Simulation summary

Compound & Symmetry & Case & Method & Remark & Result & expt. \\
\hline
Mg3InHf4Co6 & Pm & - & PET-OMat-S (machine-learned potential) & - & shear modulus (Hill average) 42.70 GPa; Young's modulus (Hill average) 113.5 GPa; Poisson's ratio (Hill average) 0.329; longitudinal speed of sound in a polycrystal 4.294 km/s; transverse speed of sound in a polycrystal 2.168 km/s; elastic Debye temperature 284.9 K & - \\
C$_{2}$H$_{4}$N$_{2}$S$_{2}$ & P2$_{1}$/c, #14 & at a pressure of 2 GPa & HSE06+D3(BJ) & doubtful & electron effective mass 1.44 electron masses & - \\
xenon & Im-3m, #229 & at a pressure of 3 GPa & HSE06+D3 & - & lattice constant a 4.517 Å; density 4.730 g/cm³; mean distance to the nearest neighbour 3.912 Å; shortest distance from Xe to its first shell of neighbours 3.912 Å; longest distance from Xe to its first shell of neighbours 3.912 Å; change in volume -36.72 % & Xe (fcc, Fm-3m) at ambient pressure: density 3.781 g/cm³ (0 K) \\
Mo$_{2}$GaSi & P6$_{3}$/mmc, #194 & - & PET-OMAD-S (machine-learned potential) & - & bulk modulus 174 GPa & - \\
ZrRuSi & P4/nmm & - & GAM & doubtful: it relaxed to a cell whose proportions differ from the given one's by over 8% & volume 16.1 Å³ per atom & ZrRuSi (P-62m): volume 15.78 Å³/atom (diffraction) \\
lithium gallium selenide & P4/nmm, #129 & ordered Pccm structure with 0% unlike-atom pairs & LDA & doubtful: it includes the strain energy of another functional's geometry & energy relative to the Ibam order 275.6 meV/atom & - \\
MgMnH6 & P312 & - & HSE06 & not the ground state & calculated band gap 0.84 eV & - \\
BaSBr & Immm, #71 & - & MS1 & - & calculated band gap 3.03 eV & - \\
MgSn$_{2}$Se$_{3}$ & C2/c, #15 & - & HSE06 & - & density 5.460 g/cm³; mean distance to the nearest neighbour 2.836 Å; lattice constant a 7.233 Å; lattice constant b 12.44 Å; lattice constant c 7.132 Å; β of the conventional cell 109.1 ° & - \\
Al$_{2}$ZrO$_{5}$ & Cmcm, #63 & - & HISS & - & calculated smallest direct gap 7.589 eV; hole mass (harmonic mean over directions) 1.093 m_e; shear modulus (Hill average) 81.40 GPa; Young's modulus (Hill average) 212.1 GPa; Poisson's ratio (Hill average) 0.303; longitudinal speed of sound in a polycrystal 8.233 km/s & - \\
KMoBr$_{6}$ & R-3m, #166 & - & HSE06 & doubtful: it relaxed to a cell whose proportions differ from the given one's by over 8% & volume 37.4 Å³ per atom & - \\
anatase (titanium dioxide) & - & under +3.38% shear between [001] and [100] & mBEEF & - & calculated band gap 2.62 eV & unstrained TiO2 (anatase, I41/amd): band gap 3.2 eV (bulk value) \\
Fe2CoGe & F-43m & -1% uniaxial strain along [001] & PBEsol & - & volume 11.1 Å³ per atom & - \\
AuTlI$_{4}$ & C2/m, #12 & - & r2SCAN+rVV10 & - & density 6.379 g/cm³; mean distance to the nearest neighbour 2.809 Å; lattice constant a 8.116 Å; lattice constant b 13.94 Å; lattice constant c 4.428 Å; β of the conventional cell 109.2 ° & - \\
RbErS$_{2}$ & R-3m, #166 & - & r²SCAN & - & largest spin moment on one atom 2.802 μB & - \\
Mn$_{2}$Rh$_{3}$Ge & P-3m1, #164 & at a pressure of 6 GPa & rVV10 & - & density of states within about 0.2 eV of the Fermi level 0.294 states/eV per atom; spin polarisation near the Fermi level 68.97 %; largest spin moment on one atom 3.585 μB & - \\
RuCu$_{8}$ & I4/mmm, #139 & - & PBEsol & - & formation energy 0.14 eV per atom & - \\
Mg4GaSn5 & P4/mmm & +3% uniaxial strain along [110] & r2SCAN+rVV10 & - & volume 23.2 Å³ per atom & - \\
KBiZr$_{2}$O$_{6}$ & R3, #146 & - & r²SCAN & - & electron effective mass 0.61 electron masses & - \\
ZnSnS & Cmcm, #63 & at a pressure of 1 GPa & rev-vdW-DF2 & - & volume 21.7 Å³ per atom & - \\
Cr3Si-type V$_{3}$Ni & - & - & SG4 & - & density of states within about 0.2 eV of the Fermi level 1.479 states/eV per atom & - \\
CsRbNaYCl$_{6}$ & F-43m, #216 & (001)-plane biaxial strain: -2.4% & PBEsol & - & volume 28.7 Å³ per atom & - \\
ordered Hg$_{0.6}$Zn$_{0.4}$S & R3m, #160 & (11-20)-plane biaxial strain: +2% & PBEsol & - & volume 23.3 Å³ per atom & - \\
Mn8Co10NiPd & I4/mmm & - & PBEsol & - & magnetic moment 1.70 μB per atom & - \\
PbZn$_{3}$SSe$_{3}$ & Pmm2, #25 & +1.5% axial strain along [010] at fixed cross-section & TASK & - & calculated smallest direct gap 2.674 eV & - \\
Au$_{4}$AgGa & Cmmm, #65 & - & BLYP & - & formation energy -0.03 eV per atom & - \\
Zr$_{3}$W$_{3}$Ir$_{2}$ & Pmm2, #25 & - & AM05 & doubtful: it includes the strain energy of another functional's geometry & formation energy -0.21 eV per atom & - \\
Mn$_{5}$In$_{2}$Al & I4/mmm, #139 & - & r2SCAN-L & doubtful: it includes the strain energy of another functional's geometry & formation energy 0.04 eV per atom & - \\
YTi$_{3}$N$_{4}$ & P6$_{3}$/mmc, #194 & - & HSE12s & - & density of states within about 0.4 eV of the Fermi level 0.298 states/eV per atom; shear modulus (Hill average) 189.9 GPa; Young's modulus (Hill average) 463.6 GPa; elastic constant C11 515.2 GPa; elastic constant C12 141.1 GPa; elastic constant C13 159.6 GPa & - \\
stannite copper cadmium germanium selenide & I-42m, #121 & +2.4% axial strain along [110] at fixed cross-section & r²SCAN & - & energy relative to the unstrained cell 4.105 meV/atom; uniaxial stress, positive in tension 2.458 GPa & - \\
calcium fluoride & P6$_{3}$/mmc, #194 & at a pressure of 4 GPa & PBEsol & - & volume 11.4 Å³ per atom & CaF2 (Fm-3m) at ambient pressure: volume 13.59 Å³/atom (diffraction) \\
Ba$_{2}$Rh$_{2}$Zn & R-3m, #166 & - & mBEEF & - & volume 33.5 Å³ per atom & - \\